gamma''-NbNi3 (spin polarization neglected) was studied in DFT (r2SCAN), where its formation energy equals -0.27 eV/atom. Measurements on NbNi3 (Pmmn) find a formation enthalpy of -130 kJ/mol (give or take 0.049, by calorimetry).

Within r2SCAN+rVV10, CaY2Se4 (space group Cmmm, orthorhombic) is found to have a volume of 27.1 Å³/atom.

Within DFT (PBE), Cr2VSbO8 (space group Imm2) is found to have a density of 5.33 g/cm³, an energy above competing phases of 33 meV/atom and a cohesive energy of 5.31 eV/atom.

Within optB86b-vdW, Li2PbI4 (space group P3m1, trigonal) is found to have a formation energy of -0.95 eV/atom.

Li2Fe3Te2O12 (space group P1) was studied in r2SCAN+U, where its density equals 5.04 g/cm³ and its energy above competing phases equals 73 meV/atom.

Within hybrid DFT (HSE06), BiSbCl6 (space group P21, monoclinic) is found to have a calculated band gap of 4.18 eV.

LuCoSi (space group Pnma, orthorhombic) was studied in DFT (r2SCAN), where its density equals 9.24 g/cm³, its energy above competing phases equals -26 meV/atom, its cohesive energy equals 5.29 eV/atom and its states at Fermi level equals 0.58 per eV per atom.

Within DFT (r2SCAN), Lu2Ni2Pb (space group Immm, orthorhombic) is found to have a bulk modulus of 96 GPa.

CaPdF4 (space group I4/mcm, tetragonal) was studied in DFT (r2SCAN), where its density equals 4.59 g/cm³, its energy above competing phases equals 8 meV/atom and its cohesive energy equals 4.44 eV/atom. In experiments on it, the density is 4.58 g/cm³ (KBrF4 type, X-ray).

Within DFT (r2SCAN), CaMnCoGe2 (space group P4/mmm, tetragonal) is found to have a largest atomic moment of 3.59 μB, a magnetisation of 0.00 T, a size of the spin polarisation at Fermi level of 0.0 % and a lead of parallel spins over the best other order of -107 meV per magnetic atom.

Within DFT (r2SCAN), CaCoFe2O6 (space group C2) is found to have a density of 4.24 g/cm³, an energy above competing phases of 75 meV/atom and a cohesive energy of 5.14 eV/atom.

Within r2SCAN+rVV10, EuIBr (space group Pnma, orthorhombic) is found to have a formation energy of -2.12 eV/atom.